Simulation summary

trigonal Al1 B1 N2 (P3m1) by GW (G0W0 from PBE) → calculated band gap E$_g$ 5.5 eV
hexagonal CdS, (11$\bar{2}$0) plane strained biaxially by -2.4% by CHGNet 0.3.0 (machine-learned potential) → E(ε) − E(0) 4.344 meV per atom, mean in-plane normal stress in the tension-positive convention -1.097 GPa
hexagonal Ni7 Si4 (P$\bar{6}$m2), +1% (0001) biaxial strain, out-of-plane dimension fixed by PBEsol → density of states within about 0.4 eV of the Fermi energy 0.493 states/eV per atom, E(ε) − E(0) 3.490 meV per atom, mean in-plane normal stress in the tension-positive convention 5.193 GPa
trigonal As2 Mg2 Sr1 (P$\bar{3}$m1) by PBE+D3(BJ) → conduction-band effective mass 0.35 m₀
Bi2ScAlO6 (P4/mmm) by HSE06 → calculated band gap E$_g$ 1.8 eV
cubic Ba1 O6 Sn1 Sr1 Zr1 (F$\bar{4}$3m) by PBEsol → atomic volume 14 A^3/atom
rhombohedral LaFeO3 (R-3c) by PBEsol → atomic volume 12 A^3/atom [measured: LaFeO3 (Pnma): volume = 12.14 Å³/atom (275 K, diffraction)]
trigonal Co1 Cu1 (P3m1), (0001) plane strained biaxially by +0.5% by PET-OMat-S (machine-learned potential) → E(ε) − E(0) 0.619 meV per atom, mean in-plane normal stress in the tension-positive convention 1.719 GPa
YInGa2Al2P6 (Cm) by PBEsol → distance from aluminum to the closest atom in its first coordination shell 2.337 Å, longest Al–neighbour distance in the first coordination sphere 2.469 Å
hexagonal Mo1 S4 W1 (P$\bar{6}$m2), (0001) plane strained biaxially by -1% by GFN1-xTB (tight binding) (remark: doubtful: it relaxed to a cell whose proportions differ from the given one's by over 8%) → E(ε) − E(0) 2.367 meV per atom, mean in-plane normal stress in the tension-positive convention -2.226 GPa
cubic Se3 W1 (Pm$\bar{3}$m) by PBEsol → density of states within about 0.2 eV of the Fermi energy 0.731 states/eV per atom
Li3Al5 (P2/m) by r2SCAN → volumetric mass density 2.020 g cm⁻³, mean NN distance 2.772 Å, a-axis lattice constant 4.987 Å, cell length b 2.793 Å, lattice constant c 9.192 Å, interaxial angle β in the conventional cell 91.03 degrees
hexagonal LaCl$_3$ (P6$_3$/m), +3.6% (0001) biaxial strain, out-of-plane dimension fixed by HSE06@PBE → calculated band gap E$_g$ 6.2 eV [measured: unstrained LaCl3 (P63/m): optical gap = 6.53 eV (10 K, luminescence excitation spectrum)]
hexagonal InN, +1.5% (10$\bar{1}$0) biaxial strain, out-of-plane dimension fixed by GFN1-xTB (tight binding) → E(ε) − E(0) 4.181 meV per atom, mean in-plane normal stress in the tension-positive convention 2.478 GPa
monoclinic As4 Cr1 Mo1 (P2) by LDA → density of states within about 0.4 eV of the Fermi energy 0.766 states/eV per atom, maximum site-projected spin moment 1.978 μ_B
tetragonal Cu1 Ru2 (P4/mmm), constrained to the Al$_2$Cu lattice by PBE → density of states within about 0.2 eV of the Fermi energy 1.753 states/eV per atom, average v$_F$ 3.270 10⁵ m/s, maximum site-projected spin moment 0.000 μ_B